Benchmark for C4H10CuN12 (P21/c)

### Volume
| source | value | notes |
|---|---|---|
| r2SCAN+rVV10 | 8.49 Å³/atom | calculated |
| lab | 8.77 Å³/atom | 90 K, diffraction |